First-principles data

[DFT-r2SCAN] CaCrF5 (C2/c): volume = 14 Å³/atom; vs experiment: volume = 14.11 Å³/atom (diffraction)
[DFT-HSE06] magnesium metasilicate post-perovskite (Cmcm, orthorhombic), Re_Mg center, x_Re = 16.7%: lattice constant a = 2.675 Å, lattice constant b = 9.386 Å, lattice constant c = 6.711 Å, change in volume per atom = 4.162 %